DFT results

revPBE predicts that Cd3B2Pb3C2 (space group P-6m2) has a density of states N(E) averaged over approximately E_F ± 0.2 eV of 0.423 states/eV per atom.
MACE-MPA-0 (machine-learned potential) gives Pt6Ge2Si (space group P-6) (-1.6% biaxial strain parallel to (11-20)) a strain energy per atom of 1.876 meV per atom and a mean in-plane stress σ_∥ (positive = tensile) of -1.191 GPa.
SevenNet-0 (machine-learned potential) predicts that SnSi11 (space group C222) (+0.8% biaxial strain parallel to (001)) has an average volume per atom of 17 Å³/atom.
PBE+D3(BJ) predicts that RuSe2 (space group P-3m1) has an average volume per atom of 19 Å³/atom. As measured, RuSe2 (Pa-3) has a volume of 17.41 Å³/atom (diffraction).
DFT (r2SCAN) predicts that NiAuSn8 (space group C222) (-2% biaxial strain parallel to (001)) (remark: doubtful) has a density of states N(E) averaged over approximately E_F ± 0.2 eV of 0.357 states/eV per atom and a strain energy per atom of 9.318 meV per atom.
PET-MAD-S 1.6 (machine-learned potential) predicts that HfTaC2 (space group Pm) has a VRH shear modulus G of 154.7 GPa, a VRH-averaged elastic modulus E of 381.2 GPa, a ν_VRH of 0.232, an aggregate compressional wave velocity V_P of 5.714 km s⁻¹, a polycrystalline transverse sound velocity of 3.375 km s⁻¹ and a Debye characteristic temperature from elastic data of 490.1 K. Experiment gives HfTaC2 (alloy, Fm-3m) a Young's modulus of 523.8 GPa.
DFT (r2SCAN) gives Ag2BaSnS4 (space group C2/m) (remark: doubtful) a density of states N(E) averaged over approximately E_F ± 0.2 eV of 0.168 states/eV per atom.
DFT-PBEsol gives PdNi7Si8 (space group Cm) (-3% biaxial strain in the (001) plane) a d_max from Ni to its first coordination shell of 2.784 angstrom and a strain component in the direction normal to (001) of 3.471 %.
rev-vdW-DF2 predicts that h-BN (space group P63/mmc) has an average volume per atom of 9 Å³/atom. Experiment gives BN (P63/mmc) a volume of 9.04 Å³/atom (diffraction).
PBE+D3(BJ) gives In2Ga2Se3Te (space group P3m1) (+2.4% [11-20]/[0001] shear strain) a strain energy per atom of 0.458 meV per atom and a shearing stress of 0.215 GPa.
DFT-PBE gives Ga2AlN3 (space group P3m1) (+1.2% biaxial strain parallel to (10-10)) an average volume per atom of 12 Å³/atom.
Tersoff (force field) predicts that orthorhombic tridymite (SiO2) (space group C2221) has an average volume per atom of 16 Å³/atom. As measured, SiO2 (C2221) has a volume of 15.08 Å³/atom (diffraction).
DFT-PBEsol predicts that Ni5Ge2Si3 (space group P4/mmm) has an average volume per atom of 12 Å³/atom.
DFT-PBEsol gives Mg2GeSiN4 (space group Pc) (at 10 GPa) a d_max from Mg to its first coordination shell of 2.066 angstrom and a change in cell volume of -5.268 %.
DFT-PBEsol predicts that hcp La (-0.8% biaxial strain parallel to (0001)) has a density of states N(E) averaged over approximately E_F ± 0.2 eV of 1.836 states/eV per atom, a Fermi velocity averaged over the Fermi surface of 3.797 10⁵ m/s, a strain energy per atom of 0.628 meV per atom and a mean in-plane stress σ_∥ (positive = tensile) of -0.370 GPa.
DFT-PBEsol gives CsCl-type PdCu a B_0 of 183 GPa.
DFT-PBEsol gives B2 ScRu (space group Pm-3m) an average volume per atom of 16 Å³/atom. Experiment gives it a volume of 16.43 Å³/atom (diffraction).
DFT-PBEsol gives CrSeO6 (space group P4mm) a density ρ of 3.459 g/cm3, an average nearest-neighbor distance of 1.680 angstrom, a lattice constant a of 4.861 angstrom, a lattice parameter c of 4.611 angstrom and a Se-site bond length averaged over the 5 nearest neighbours of 1.740 angstrom.
DFT (r2SCAN) gives GaAlO3 (space group Cm) (remark: doubtful: it includes the strain energy of another functional's geometry) a formation energy from the elements of -2.7 eV/atom.
DFT-PBEsol gives Sr2LaTaO6 (space group R-3) a static k value of 42. Experiment gives Sr(La0.5Ta0.5)O3 (alloy, P21/c) a static permittivity of 27.1 (ceramic, at 8.4 GHz).
GLLB-SC gives SnSi4Ge5 (space group Cm) (+3% [001] uniaxial strain) a calculated energy band gap of 0.4 eV.
DFT-PBE predicts that Ca2LaRuO6 (space group R-3) has a formation energy from the elements of -2.4 eV/atom.
r2SCAN+rVV10 gives a 2D slab of Pt4S4Te3Se (remark: doubtful) a conduction band minimum below the vacuum level of 3.9 eV.
DFT-PBE gives AuInSn (space group P3m1) an average volume per atom of 25 Å³/atom.